rock-salt GaAs was studied in DFT (PBE), where its volume per atom equals 19.8 Å^3/atom. When GaAs (F-43m) is measured, the volume is 22.59 Å³/atom (diffraction).

Within RPBE, Cd4Hg4S7Se (space group Pm) (+1% biaxial strain in the (001) plane) is found to have a volume per atom of 27.6 Å^3/atom.

Na (space group Im-3m) was studied in MACE-MPA-0 (machine-learned potential), where its volume per atom equals 36.6 Å^3/atom. Experimentally, Na (Im-3m) has a volume of 37.71 Å³/atom (5 K, diffraction).

cubic MoNiSi (space group F-43m) was studied in SevenNet-l3i5 (machine-learned potential), where its volume per atom equals 14.6 Å^3/atom.